First-principles data

Ag3AuIn2Y2 in P-4m2; r2SCAN+rVV10 (remark: doubtful: it includes the strain energy of another functional's geometry); ΔH_f: -0.53 eV per atom
N2ORu4Sn in P-6m2; HSE06 (remark: doubtful: it includes the strain energy of another functional's geometry); ΔH_f: 0.36 eV per atom
MgS3Zn2 in Immm; MACE-MPA-0 (machine-learned potential); ΔH_f: -0.80 eV per atom
Ca2O7V2 in C2/m; LAK (remark: doubtful: it includes the strain energy of another functional's geometry); ΔH_f: -3.08 eV per atom; vs expt.: Ca2O7V2 (P-1): formation enthalpy = -3083 kJ/mol, or -2.905 eV/atom (298 K, Kubaschewski's thermochemical tables)